First-principles data

r²SCAN+U run on ZnVO(SeO3)2 (space group P2_1/c) finished: V/N = 14.1 A^3/atom [experimental value: volume = 14.12 Å³/atom (293 K, diffraction)]
DFT-r2SCAN run on (0 0 1)-oriented Ag2MgGeTe4 surface (space group I-42m) finished: ionization potential (IP) = 5.14 eV
G0W0 with spin-orbit coupling run on MgZnO2 (space group Pmc21) finished: calculated E_gap = 4.68 eV [experimental value: MgZnO2 (alloy, P63mc): band gap = 4.5 eV (film)]
DFT-r2SCAN run on UNiGe (space group Pnma) finished: shear modulus G = 58 GPa, Young's modulus = 143 GPa
r²SCAN+rVV10 run on NaPrTe2 (space group Fd-3m) finished: crystallographic density Dx = 5.22 g/cm3, energy relative to competing phases = -67 meV per atom
DFT-r2SCAN run on Nd2CoAl4Ge2 (space group I4/mmm) finished: crystallographic density Dx = 5.74 g/cm3, energy relative to competing phases = -1 meV per atom, density of states at the Fermi level = 0.23 per eV per atom
r²SCAN+rVV10 run on Sc3Sb2Se (space group Immm) finished: compression modulus = 77 GPa
DFT-PBEsol run on CoTi2O5 (space group Cmcm) finished: shear modulus G = 60 GPa, Young's modulus = 162 GPa
DFT-r2SCAN run on inverse spinel FeGa2O4 (space group Imma) finished: magnetization M = 0.00 Bohr magnetons per atom
DFT (LDA) run on Sc2ZrAg (space group Fm-3m) finished: magnetization M = 0.47 Bohr magnetons per atom
DFT-r2SCAN run on MgFe2PdO6 (space group R3) finished: site magnetic moment (max.) = 3.81 μ_B, magnetization = 0.00 T, FM stabilisation energy against the most favourable competing order = -149 meV per magnetic atom
r²SCAN+rVV10 run on cadmium phosphate (space group P2_1/c) finished: V/N = 12.8 A^3/atom [experimental value: Cd3(PO4)2 (Cmce): volume = 12.59 Å³/atom (diffraction)]
r²SCAN+rVV10 run on KZn4P3 (space group R-3m) finished: compression modulus = 59 GPa
DFT-r2SCAN run on pentabismuth heptaoxide nitrate (space group P2_1/c) finished: V/N = 16.6 A^3/atom [experimental value: volume = 16.52 Å³/atom (210 K, diffraction)]
DFT-r2SCAN run on Sc4AlN3 (space group P6_3/mmc) finished: magnetization M = 0.00 Bohr magnetons per atom
Boltzmann transport at a constant relaxation time (r²SCAN's bands fitted to HSE06's, with spin-orbit coupling) run on PdSeS (space group P2_12_12_1), temperature: 600, bands: hse06, doping: 19 finished: thermopower at 600 K for 10¹⁹ cm⁻³ hole doping within the constant scattering time approximation = 391 μV K⁻¹, m*_cond (10¹⁹ holes/cm³, 600 K) = 0.68 m_e, Nv*K* (p-type, 10¹⁹ cm⁻³, 600 K) = 1.9, maximum p-type power factor at 600 K (τ = 10 fs) = 17.6 μW/(cm K²), (S²σ)_max for hole doping along the highest-PF axis (CRTA, τ = 10 fs, T = 600 K) = 36.5 μW/(cm K²), best-to-worst-axis S²σ ratio at 600 K, at the hole concentration that maximizes the best-axis S²σ = 5.0
DFT-HSE06 run on NdPdBr (space group P-3m1) (remark: 4f levels left out) finished: calculated E_gap = 1.00 eV
a thermal average over PBEsol's bands (fitted to HSE06's, with spin-orbit coupling) run on Mg2Al2Se3S2 (space group P-3m1) finished: hole conductivity effective mass (HSE06 bands) = 0.719 m_e
r²SCAN+rVV10 run on lithium dihydrogen phosphate (space group Pna2_1) finished: calculated E_gap = 6.32 eV
r²SCAN, for the best-conducting or the mean polarisation run on Y2ScGe2 (space group P4/mbm) (remark: above a zero of ε1 at 0.68 eV that is too damped to count) finished: lowest plasmon energy ħω_p (highest-conductivity or averaged polarization) = 15.30 eV
DFT-HSE06 run on lithium aluminum hexahydride (space group R-3), temperature: 300 finished: lattice thermal conductivity along the c axis at room temperature (BTE, HSE06) = 6.16 W/m·K
r²SCAN+rVV10 run on (1 0 2)-oriented MgZnGe2As4 surface (space group I-4) finished: specific surface energy = 0.83 J/m2
Boltzmann equation in r²SCAN run on K2CuP (space group Cmcm) finished: off-diagonal share of the lattice thermal conductivity at room temperature from r2SCAN Boltzmann transport = 10.19 %, ratio of maximum to minimum directional lattice thermal conductivity at room temperature from the Boltzmann transport equation with the r2SCAN functional = 1.31, lattice thermal conductivity along the least conductive direction at room temperature (BTE, r2SCAN) = 1.52 W/m·K, mean phonon Γ/ω at room temperature (r2SCAN BTE) = 3.17 %, isotropic average of the lattice thermal conductivity at room temperature at the r2SCAN level = 1.75 W/m·K
DFT-HSE06 run on Cs2SmF5 (space group Pnma) finished: HSE06 maximum zone-center phonon frequency without the non-analytical term correction = 425 cm^-1, HSE06 Raman efficiency of the most intense line above 50 cm⁻¹ = 6.1 10⁻⁹ per cm and steradian, HSE06 Raman efficiency summed over all non-longitudinal modes above 50 cm⁻¹ = 37.5 10⁻⁹ per cm and steradian, area of the dominant Raman line normalised to that of the whole spectrum, from the HSE06 hybrid functional = 16 %, HSE06 Raman shift of the most intense line = 406 cm^-1